Simulation summary

With hybrid DFT (HSE06), we obtain for Ba2Cu4Zn5 (100) (space group C2/m) (15.3 Å film) a density of states within about 0.2 eV of the Fermi level of 0.407 states/eV per atom. Calculations on a neutral vacancy on the tungsten sublattice (site 4 of 4) in TiW7 (space group P4/mmm) (32-atom cell, Ti-rich) with hybrid DFT (HSE06) (remark: doubtful: it includes the strain energy of another functional's geometry) yield a defect formation energy of 4.48 eV. With r²SCANh, we obtain for a magnesium dopant on a molybdenum site (site 1 of 2) in β′-MoO3 (1 in 8) a theoretical widest gap near the Fermi level of 1.577 eV, a theoretical gap between filled and empty levels of 1.577 eV, a net spin moment of the cell of 4 μB and a largest spin moment on one atom of 1.544 μB. In the lab, undoped MoO3 (orthorhombic alpha-MoO3, Pnma) shows a band gap of 3.2 eV. Calculations on a chlorine dopant on a sulfur site (site 3 of 3) in Ca6S5 (space group C2/m) (1 in 15) with DFT-LDA (remark: doubtful: it includes the strain energy of another functional's geometry) yield a substitution energy of 0.48 eV. Calculations on ordered Ge0.75Si0.25C (010) (space group Cm) (9.8 Å film) with DFT (PBEsol) yield a mean distance to the nearest neighbour of 1.746 Å, a distance between the film's outermost nuclei of 9.100 Å and a shortest distance between two atoms of 1.403 Å. Calculations on CoI3 (space group C2/m) with rVV10 (remark: doubtful) yield a mean electron mass of 1.07 m_e. With MS-B86bl, we obtain for a neutral interstitial hydrogen atom in Pd3SbO8 (space group R-3m) (24-atom cell) a density of states within about 0.4 eV of the Fermi level of 0.272 states/eV per atom. With DFT (r2SCAN), we obtain for ordered Mg1.5Zn0.5Au (space group P4/mmm) a density of states within about 0.2 eV of the Fermi level of 0.262 states/eV per atom. Calculations on In6NP5 (space group Pmm2) with MN15 yield a theoretical widest gap near the Fermi level of 0.533 eV and a theoretical gap between filled and empty levels of 0.533 eV. Calculations on Au6ZnCu (space group P4/mmm) with DFT (PBEsol) yield a volume of 16.0 Å³/atom. With hybrid DFT (HSE06), we obtain for Ir substituting for Ge in GeAs2Te4 (space group R-3m) (1 in 4) a theoretical widest gap near the Fermi level of 0.496 eV and a theoretical gap between filled and empty levels of 0.000 eV. Calculations on a nitrogen dopant on an oxygen site in MgMnC2O6 (space group R-3) (1 in 18) with DFT (r2SCAN) yield a theoretical widest gap near the Fermi level of 1.559 eV and a theoretical gap between filled and empty levels of 0.791 eV. Calculations on NbMoN (space group P4/nmm) with TM (remark: doubtful: it includes the strain energy of another functional's geometry) yield an energy of formation of -0.87 eV/atom. Calculations on ZrRuCoGa (110) (space group F-43m) (10.8 Å film) with DFT-LDA yield a theoretical band gap of 0.00 eV. Calculations on the (010) surface of CaRh2B2 (space group Fddd) (9.2 Å film) with DFT (r2SCAN) yield a work function of 4.22 eV. With DFT-LDA, we obtain for a neutral vacancy on the selenium sublattice (site 1 of 4) in ordered In0.375Ga0.625Se0.5S0.5 (space group P1) (32-atom cell, from the pure elements) (remark: doubtful: it includes the strain energy of another functional's geometry) a defect formation energy of 2.12 eV.